Simulation summary

Formula, Space group, System, Method, Remark, Atomic volume [Å3/atom], measured
FeLiF₄, I4₁/amd, at 2.5 GPa, SevenNet-0 (machine-learned potential), not the ground state, 11, -
TiAlHf₂C₄, Pmmm, uniaxially strained by +0.5% along [100], PET-OMAD-S (machine-learned potential), -, 11, -
Cd2NF, R-3m, +1.5% uniaxial strain along [0001], WC, -, 14, -
Hf2Ti5N7, Immm, -2.4% biaxial strain in the (001) plane, PET-OMAD-S (machine-learned potential), -, 10, -
ZnBe₃Se₄, P4̄3m, -, PBEsol, -, 18, -
SnPbSe₂, Pmm2, -, r²SCAN, -, 29, -
CuMgO₂, Pmn2₁, -, SevenNet-0 (machine-learned potential), -, 12, -
TiTaW2, P-3m1, +2% uniaxial strain along [11-20], EAM (force field), -, 17, -
WVO4, Cmmm, spins alternating (010) planes, vdW-DF2, -, 11, -
SiC, Cm, -, PBE, -, 11, SiC (R3m): volume 10.33 Å³/atom (diffraction)
FeCaP, P6̄m2, -, PBE, -, 18, -
orthorhombic LaInO3, Pnma, -, PBE, -, 14, "volume 13.97 Å³/atom (295 K, diffraction)"
NiSi, P63/mmc, started as wurtzite, GFN1-xTB (tight binding), -, 16, NiSi (Pnma): volume 12.09 Å³/atom (diffraction)
HfTaS₃Te, P3m1, at 0.5 GPa, PBE+D3(BJ), -, 21, -
half-Heusler BiPtLu, -, -, PBE, -, 25, -
Cu₃Co₅, P6̄m2, -, PET-OMat-S (machine-learned potential), -, 11, -